First-principles data

BeSe (No. 129), -0.5% uniaxial deformation along [100] / rVV10 (remark: without LO-TO splitting) / highest-frequency Γ mode without LO–TO splitting 593 cm-1; vs experiment: BeSe (F-43m): highest zone-centre phonon = 501 cm⁻¹ (film, Raman scattering)
V5Pd (No. 65), 1.5 GPa / MACE-MPA-0 (machine-learned potential) / wavenumber of the lowest-lying optical phonon at the Brillouin zone centre (negative if imaginary) 111.5 cm-1
BaSr3Cl4I4 (I4mm) / SevenNet-0 (machine-learned potential) (remark: doubtful: the cell is unstable against strain in DFT) / elastic stiffness constant C44 7.05 GPa / Poisson's ratio (Voigt–Reuss–Hill average) 0.347 / polycrystalline longitudinal sound velocity 3.182 km s⁻¹ / transverse elastic wave velocity in the polycrystal 1.540 km s⁻¹ / Debye temperature from elastic constants 154.4 K
SrCaRh3Zn (R3m) / HSE / volume per atom 18 A^3/atom
Cr3Fe3Ir2N2 (No. 69) / r²SCAN (remark: doubtful: the cell and its end members may not have kept one structure) / mixing energy relative to Cr3IrN and Fe3IrN in the Pm-3m structure 17.16 meV/atom
Y5InN6 (P2/m) / evGW0@r²SCAN / calculated electronic band gap 1.2 eV
2H-YCuO2, +1.6% uniaxial deformation along [0001] / PBEsol+U / energy difference ΔE with respect to the unstrained lattice 2.471 meV/atom / uniaxial stress (tension positive) 3.494 GPa
HfAuAl (P63/mmc) / AM05 (remark: doubtful: it includes the strain energy of another functional's geometry) / energy relative to the F-43m phase -54.34 meV/atom
WV3C4 (P-6m2) / PET-OMAD-S (machine-learned potential) (remark: without LO-TO splitting) / highest-frequency Γ mode without LO–TO splitting 683 cm-1
Au7Cu (No. 225) / EAM (force field) (remark: without LO-TO splitting) / highest-frequency Γ mode without LO–TO splitting 139 cm-1
YCuSn (P4/nmm) / HSE / compression modulus 78 GPa
KTlInTaSe4 (No. 23) / TM / volume per atom 30 A^3/atom